Benchmark for NbAs2 (C2/m)

Band gap
- calculated, vdW-DF-C09: 0.00 eV
- calculated, DFT (PBEsol): 0.00 eV
- calculated, rVV10: 0.00 eV
- calculated, DFT (r2SCAN): 0.00 eV
- calculated, PW91: 0.00 eV
- calculated, DFT (PBE): 0.00 eV
- calculated, optB86b-vdW: 0.00 eV
- calculated, rev-vdW-DF2: 0.00 eV
- calculated, PBEsol+DMFT: 0.00 eV
- calculated, TM: 0.00 eV
- calculated, hybrid DFT (HSE06): 0.00 eV
- calculated, DFT (LDA): 0.00 eV
- calculated, mBJ: 0.00 eV
- calculated, optPBE-vdW: 0.00 eV
- lab: 0 eV (a metal, no gap)

Density
- calculated, DFT (r2SCAN): 7.38 g/cm³
- calculated, DFT (LDA): 7.697 g/cm³
- calculated, DFT (PBE): 7.31 g/cm³
- calculated, DFT (PBEsol): 7.584 g/cm³
- calculated, r²SCAN+rVV10: 7.44 g/cm³
- lab: 7.41 g/cm³ (monoclinic)

Highest zone-center phonon (calculated without LO-TO splitting)
- calculated, PET-OMAD-S (machine-learned potential): 276.1 cm⁻¹
- calculated, optPBE-vdW: 275.3 cm⁻¹
- calculated, N12: 306.9 cm⁻¹
- calculated, PET-OMat-S (machine-learned potential): 264.3 cm⁻¹
- calculated, rev-vdW-DF2: 280.8 cm⁻¹
- calculated, DFT (r2SCAN): 289.4 cm⁻¹
- calculated, PET-OMat-S+D3(BJ) (machine-learned potential): 284.5 cm⁻¹
- calculated, DFT (PBEsol): 293.8 cm⁻¹
- lab: 300 cm⁻¹ (monoclinic, single crystal, 10 K, polarized Raman scattering)

Volume
- calculated, SOGGA: 17.48 Å³/atom
- calculated, DFT (PBEsol): 17.71 Å³/atom
- calculated, LAK: 18.82 Å³/atom
- calculated, PET-OMAD-S (machine-learned potential): 17.77 Å³/atom
- calculated, SevenNet-l3i5+D3(BJ) (machine-learned potential): 17.78 Å³/atom
- calculated, N12: 17.18 Å³/atom
- calculated, DFT (LDA): 17.35 Å³/atom
- calculated, r²SCAN+rVV10: 18.05 Å³/atom
- calculated, TM: 17.74 Å³/atom
- calculated, DFT (r2SCAN): 18.22 Å³/atom
- calculated, PET-MAD-S 1.6 (machine-learned potential): 18.37 Å³/atom
- calculated, hybrid DFT (HSE06): 17.75 Å³/atom
- calculated, rev-vdW-DF2: 18.46 Å³/atom
- calculated, DFT (PBE): 18.37 Å³/atom
- lab: 18.01 Å³/atom (295 K, diffraction)